We ran PBEsol on AuPd$_2$Pt in P4/mmm and found that its atomic volume is 15.2 A^3/atom.
When CuAu$_2$SbSe$_4$ in I$\bar{4}$2m is calculated with r2SCAN+D4, the atomic volume is 25.1 A^3/atom.
When Be$_2$MgSeS$_2$ in Cc is calculated with SG4, the atomic volume is 17.5 A^3/atom.
We ran mBEEF on AuYS$_2$ in P2/m and found that its atomic volume is 23.8 A^3/atom.
We ran r2SCAN on HgAs$_2$ in Pna2$_1$ and found that its atomic volume is 27.6 A^3/atom.
We ran HSE06+D3(BJ) on Nb2TiSnS8 in P-1 (+3% uniaxial strain along [001]) and found that its atomic volume is 19.7 A^3/atom.
We ran LDA on YLiS$_2$ in R$\bar{3}$m and found that its atomic volume is 19.0 A^3/atom.
When Pd2PtIn3 in P-3m1 is calculated with r2SCAN+rVV10, the atomic volume is 17.3 A^3/atom.
When alpha-Ti (+2% strain applied along the [0001] axis) is calculated with PBEsol, the atomic volume is 16.9 A^3/atom. In experiments on unstrained Ti (P63/mmc), the volume is 17.66 Å³/atom (diffraction).
When WSi in P4/nmm is calculated with PET-OMAD-S (machine-learned potential), the atomic volume is 13.9 A^3/atom.
When MoTiSi$_2$C$_4$ in P3m1 (at 8 GPa) is calculated with r2SCAN, the atomic volume is 11.3 A^3/atom.
We ran WC on ZnHgSe$_2$ in Cm (at 4 GPa) and found that its atomic volume is 24.7 A^3/atom.